Simulation summary

We ran PBEsol on the cesium thallium arsenide Cs2TlAs (space group #38) and found that its volume is 43 Å³/atom. We ran PBEsol on MoRu4Al3 (space group P4/mmm) and found that its energy of formation is -0.5 eV/atom. When the Yb-Ag-Au-In compound Yb2AgAuIn4 (space group #38) (+3% [010] uniaxial strain) is calculated with rMS-RPBEl, the density of states within about 0.2 eV of the Fermi level is 0.327 states/eV per atom. When the Al-Zr-Sc-Sn compound AlZrSc5Sn (space group #38) is calculated with N12, the density of states within about 0.2 eV of the Fermi level is 1.667 states/eV per atom. We ran HSE06@PBE on LaZrNO2 (space group #51) and found that its calculated band gap is 2.5 eV. Experiment gives LaZrNO2 (Pnma) a band gap of 2.8 eV. When PCl5 (space group #129) is calculated with PET-MAD-S 1.6 (machine-learned potential) (remark: doubtful: it includes the strain energy of another functional's geometry), the energy of formation is -0.7 eV/atom. As measured, PCl5 (P4/n) has a formation enthalpy of -443.5 kJ/mol (298 K). We ran MACE-MPA-0 (machine-learned potential) on TaNbMo2 (space group Pmmm) (-2% biaxial strain in the (010) plane) and found that its lowest optical phonon at the zone centre (negative if imaginary) is 151.1 cm⁻¹. We ran r2SCAN on wurtzite-stannite Cu2CdGeS4 (space group Pmn21) (+1% biaxial strain in the (010) plane, other dimensions held) and found that its energy relative to the unstrained cell is 1.927 meV/atom and its mean in-plane stress, positive in tension is 1.719 GPa.